Simulation summary

Ta2Mn2FeAl (#63)
functional: PET-OMat-S (machine-learned potential)
energy of formation: -0.3 eV per atom

Mn3Co5Pd2 (#156)
functional: PET-OMat-S (machine-learned potential)
energy of formation: 0.1 eV per atom

LiCd2ScTe4 (#121)
functional: DD-r2SCANH
computed band gap: 2.8 eV

Sn3Ga (Pm-3m), on the lattice of Cu3Ga
functional: DFT (LDA)
remark: doubtful
mean Fermi velocity: 14.25 10⁵ m/s

HfMo3Se2Te6 (#156), -1.2% uniaxial strain along [0001]
functional: v2-sregTM
remark: doubtful: the run may have ended in a false, metastable or unconverged electronic or spin state
density of states within about 0.4 eV of the Fermi level: 0.269 states/eV per atom

Mo3Co2Ni (#187)
functional: vdW-DF-cx
remark: doubtful: the run may have ended in a false, metastable or unconverged electronic or spin state
largest spin moment on one atom: 0.000 μB

C3H3FN2O3 (#11)
functional: HSE06+D3(BJ)
remark: doubtful: it includes the strain energy of another functional's geometry
energy of formation: -0.2 eV per atom

PtRhNiAl3 (#99), +1.2% uniaxial strain along [110]
functional: DFT-HSE06
computed band gap: 0.0 eV

rock-salt CdS (Fm-3m), -4.5% biaxial strain in the (110) plane
functional: DFT-r2SCAN
volume: 19 Å³ per atom
expt.: unstrained CdS (F-43m): volume = 24.81 Å³/atom (diffraction)

Sr2Rh2Pt (#71)
functional: PET-OMat-S (machine-learned potential)
bulk modulus: 79 GPa

W2PtCo2Si4 (#156)
functional: HSE03+SOC
computed band gap: 0.0 eV

SrMgSn2Se4 (#65)
functional: DFT-PBEsol
bulk modulus: 55 GPa

Ca2GeO4 (#14)
functional: rigid-ion Morse (force field)
volume: 13 Å³ per atom
expt.: Ca2GeO4 (Pnma): volume = 14.46 Å³/atom (295 K, diffraction)

Ca2LaTaO6 (#148)
functional: DFT-PBEsol
energy of formation: -3.2 eV per atom

MgMnF6 (#148), at 10 GPa
functional: DFT-PBEsol
largest spin moment on one atom: 2.668 μB

Hf2Zn3Al3 (#47)
functional: PET-MAD-S 1.6 (machine-learned potential)
volume: 16 Å³ per atom